Simulation summary

BaHo2ZnO5 (Pnma) by DFT-LDA (remark: 4f levels left out) -> computed lowest direct bandgap 3.09 eV
CuFeS2 (I-42d) by MS2 -> ΔEf -0.31 eV atom⁻¹ [observed: formation enthalpy -190.4 kJ/mol (tetragonal, 298 K)]
β-cadmium diphosphide by HSE06+D3 -> high-frequency dielectric constant ε∞ 8.20 [observed: CdP2 (tetragonal): electronic permittivity 7.7 (single crystal, along c, 300 K, infrared reflectivity oscillator fit)]
Pb3Bi(PO4)3 (Cc) by DFT (r2SCAN) -> ΔEf -2.08 eV atom⁻¹
YNiAl (P-62m) by r2SCAN+rVV10 -> length of lattice vector a 6.994 Å, unit-cell parameter c 3.802 Å [observed: a = 7.039 Å (single crystal, single-crystal X-ray diffraction)]
Bi6Cu3S10I (Pnma) by optB88-vdW -> mean atomic volume 24.4 A^3/atom [observed: volume 23.98 Å³/atom (296 K, diffraction)]
La3S4 (I-43d) by vdW-DF-cx -> elastic constant C33 138 GPa, elastic constant C44 36.3 GPa, elastic constant C66 36.3 GPa
Cu3CdTi4O12 (Im-3) by r2SCAN+rVV10 (remark: in its own antiferromagnetic order) -> net magnetization 0.00 μ_B/atom
δ-NaAsSe2 by OFR2 -> length of lattice vector a 5.779 Å, lattice constant b 23.991 Å, unit-cell parameter c 11.769 Å [observed: a = 5.83, b = 24.27, c = 11.82 Å (diffraction, on the paper's own axes)]
LiMgVO4 (Cmcm) by PBE0 -> static εr 9.2 [observed: static permittivity 9.1 (microwave dielectric measurement)]
tetragonal rutile tin dioxide, crystal structure from r2SCAN with D4 dispersion by DFT (r2SCAN) -> high-frequency dielectric constant ε∞ 4.09 [observed: electronic permittivity 4.05 (average over crystal directions)]
NaBrO3 (P213) by BLYP -> isotropic shear modulus 14.2 GPa, isotropic Young's modulus 35.2 GPa, aggregate Poisson's ratio 0.242, elastic constant C11 41.8 GPa, elastic constant C12 13.2 GPa, elastic constant C13 13.2 GPa [observed: shear modulus 16.69 GPa (cubic, single crystal, 300 K, Hill average of single-crystal constants, adiabatic, ultrasonic pulse), Poisson's ratio 0.265 (cubic, single crystal, 298 K, Hill average of single-crystal constants, adiabatic, ultrasonic pulse), C11 57.3 GPa (single crystal), C12 19.1 GPa (cubic, single crystal, 298 K)]